When Sn2SbTe4 in Fdd2 is calculated with r²SCAN, the mean atomic volume is 34.6 Å^3/atom.
We ran PBEsol on Sn2HgS3 in I4/mmm and found that its mean atomic volume is 22.4 Å^3/atom.
We ran r²SCAN on Sc3Au2Al4 in C2/m and found that its mean atomic volume is 18.4 Å^3/atom.
We ran MACE-MPA-0 (machine-learned potential) on MgOsO4 (magnesium osmium oxide) in P2/c and found that its mean atomic volume is 11.2 Å^3/atom.
In the lab, TiSe2 (P-3m1) shows a volume of 21.60 Å³/atom (diffraction). When TiSe2 in P-3c1 is calculated with rev-vdW-DF2, the mean atomic volume is 21.4 Å^3/atom.
We ran WC on Cd3Zn2Te5 in Cm and found that its mean atomic volume is 32.0 Å^3/atom.
We ran r²SCAN+D3(BJ) on Al2Mo4W in R3m and found that its mean atomic volume is 15.2 Å^3/atom.
When BaSrS12 (barium strontium sulfide) in C2 is calculated with MACE-MPA-0 (machine-learned potential), the mean atomic volume is 28.7 Å^3/atom.
When SiC2N4 in Pn-3m is calculated with TPSS, the mean atomic volume is 21.2 Å^3/atom.
When BaSb2P in C2/m is calculated with PBEsol, the mean atomic volume is 30.8 Å^3/atom.
We ran SevenNet-l3i5 (machine-learned potential) on Cs2PdAuO4 (cesium palladium gold oxide) in Amm2 and found that its mean atomic volume is 24.9 Å^3/atom.
We ran r²SCAN on RaIrPtSe4O2 in C2 and found that its mean atomic volume is 23.0 Å^3/atom.
We ran r²SCAN on CsTaAs2O8 in C2/m and found that its mean atomic volume is 17.9 Å^3/atom.
We ran r²SCAN+D3(BJ)-ATM on V5Al intermetallic in Cmmm and found that its mean atomic volume is 13.4 Å^3/atom.
When Sc4Si2TeSe in P2/m is calculated with PET-OMat-S (machine-learned potential), the mean atomic volume is 22.0 Å^3/atom.
When PdAgO2 (palladium silver oxide) in P2/m is calculated with PBEsol, the mean atomic volume is 13.0 Å^3/atom.
We ran MACE-MPA-0 (machine-learned potential) on post-perovskite CaRhO3 and found that its mean atomic volume is 11.5 Å^3/atom.
We ran PBEsol on Y2Ru4BCP2 in C2/m and found that its mean atomic volume is 14.5 Å^3/atom.
Measurements on TbHg (Pm-3m) find a volume of 24.88 Å³/atom (diffraction). When TbHg intermetallic in Pm-3m is calculated with r²SCAN, the mean atomic volume is 25.6 Å^3/atom.
When TiNbMoCu intermetallic in F-43m is calculated with PBEsol, the mean atomic volume is 15.2 Å^3/atom.
When CsRu2As2 (cesium ruthenium arsenide) in I4/mmm is calculated with SevenNet-0 (machine-learned potential), the mean atomic volume is 25.1 Å^3/atom.
We ran PBEsol on Ru6Ta3Mo3Ni4 intermetallic in Fmm2 and found that its mean atomic volume is 13.8 Å^3/atom.
We ran optB88-vdW on TlSe-type InGaTe2 and found that its mean atomic volume is 30.8 Å^3/atom.
When La6PdIn2 intermetallic in P-62m is calculated with PBEsol, the mean atomic volume is 29.8 Å^3/atom.
We ran PBEsol on Au3Cu2 in P-3m1 and found that its mean atomic volume is 16.0 Å^3/atom.
We ran PBEsol on Ag7AuGa2Sb (silver gold gallium antimonide) in Cm and found that its mean atomic volume is 17.2 Å^3/atom.
We ran rev-vdW-DF2 on CrSb3S8 in R-3m and found that its mean atomic volume is 22.3 Å^3/atom.
We ran r²SCAN on Ba6Mg6As5PH6 in P31m and found that its mean atomic volume is 22.3 Å^3/atom.
When CN in Pnnm is calculated with r²SCAN, the mean atomic volume is 6.2 Å^3/atom.
We ran PET-OMat-S (machine-learned potential) on KInSbH in R3m and found that its mean atomic volume is 30.1 Å^3/atom.
When Ni2PdSn4 intermetallic in P1 is calculated with MACE-MPA-0 (machine-learned potential), the mean atomic volume is 19.3 Å^3/atom.
We ran HSE06 on LaLu3O6 (lanthanum lutetium oxide) in Cm and found that its mean atomic volume is 13.9 Å^3/atom.